crystal & space group & case & method & remark & mean atomic volume [Å³ per atom] & measured \\
\hline
HfZrO4 & I41/a & - & DFT (PBE) & - & 11.3 & - \\
BaCaTi2O6 & Pmm2, #25 & - & rigid-ion Morse (force field) & doubtful: it relaxed to a cell whose proportions differ from the given one's by over 8% & 12.1 & - \\
HgZnS2 & P3m1, #156 & uniaxial [11-20] strain of -1.5% & SevenNet-l3i5 (machine-learned potential) & - & 23.4 & - \\
AlIn3As4 & Cm, #8 & - & PET-OMat-S (machine-learned potential) & - & 28.0 & - \\
CsHClF & Ima2, #46 & (010) biaxial strain, ε = -0.5% & DFT (PBEsol) & - & 23.9 & - \\
NaInTe2 & I4/mcm, #140 & - & PET-OMat-S+D3(BJ) (machine-learned potential) & - & 29.8 & volume = 31.53 Å³/atom (diffraction) \\
layered Li2MnO3 & C2/m, #12 & (001) biaxial strain, ε = +1.5% & MACE-MPA-0 (machine-learned potential) & - & 8.9 & unstrained Li2MnO3 (C2/m): volume = 8.32 Å³/atom (diffraction) \\
Si2GeSn & P3m1 & - & MACE-MPA-0 (machine-learned potential) & - & 24.8 & - \\
Si2N2O & Cmc21, #36 & - & DFT (PBE) & - & 12.2 & volume = 11.76 Å³/atom (diffraction) \\
LiAg2Al & Fm-3m & - & PET-MAD-S 1.6 (machine-learned potential) & - & 15.6 & volume = 15.74 Å³/atom (diffraction) \\
InBNAs & P3m1, #156 & P = 0.5 GPa & DFT-LDA & - & 13.8 & - \\
Li5Cl4Br & I4/mmm, #139 & P = 8 GPa & r2SCAN+rVV10 & - & 14.6 & - \\
SnC & P63/mmc & - & PBE+D3(BJ) & - & 22.2 & - \\
Sc2GaY2N5 & I4/mmm, #139 & uniaxial [100] strain of +1% & LAK & - & 13.0 & - \\
fcc Mo & - & - & EAM (force field) & - & 17.5 & Mo (Im-3m): volume = 15.57 Å³/atom (diffraction) \\
Mn3AlC & Pm-3m & -1.6% uniaxial strain along [110] & DFT (PBE) & - & 10.9 & - \\